Calculations on half-Heusler SnCoNb with HSE06 hybrid DFT yield a calculated band gap Eg of 1.44 eV.

Calculations on monoclinic SnBeAsP (space group Cc) with HSE06 hybrid DFT yield a calculated band gap Eg of 1.39 eV.

With r²SCANh, we obtain for BeSn7Nb8O28 (space group C2) (no spin) a calculated band gap Eg of 2.90 eV.

Calculations on Ca24Ti3SnO32 (space group Pm-3m) with r²SCANh yield a calculated band gap Eg of 5.03 eV.

Calculations on monoclinic SnS3 (space group P21/m) with HSE06 hybrid DFT yield a calculated band gap Eg of 0.83 eV.

Calculations on TlCaBr3 (space group Cmcm) with HSE06 hybrid DFT yield a calculated band gap Eg of 4.62 eV.

With HSE06 hybrid DFT, we obtain for tetragonal MgNaP (space group P4/nmm) a calculated band gap Eg of 2.47 eV.

Calculations on Pb2Zn(BO3)2 (space group C2/m) with G0W0 with spin-orbit coupling yield a calculated band gap Eg of 4.09 eV.

Calculations on hexagonal antiperovskite Ba3SbN (space group P63/mmc) with G0W0 with spin-orbit coupling yield a calculated band gap Eg of 1.41 eV.

Calculations on orthorhombic PdK2S2 (space group Immm) with HSE06 hybrid DFT yield a calculated band gap Eg of 2.23 eV.

With HSE06 hybrid DFT, we obtain for smirnite (Bi2O5Te) a calculated band gap Eg of 3.61 eV. In the lab, it shows a band gap of 3.21 eV.

With QSGW, we obtain for Tl2ZrTe3 (space group P21/m) a calculated band gap Eg of 0.69 eV.